Computed values

r2SCAN+rVV10 gives Cu in an interstitial position (Cu<sub>i</sub>) in Li<sub>2</sub>Hf<sub>3</sub>Te<sub>7</sub> (space group R3, rhombohedral) a volume that one added Cu atom takes up of -8.1 Å³ and a change of the cell's net moment with one Cu atom added of 0.00 μB.
PBEsol ΔSCF, scaled to measurement predicts that Cs2NaLaI6 (space group Fm-3m) has an estimated energy of Ce³⁺'s lowest 4f-5d absorption of 3.41 eV.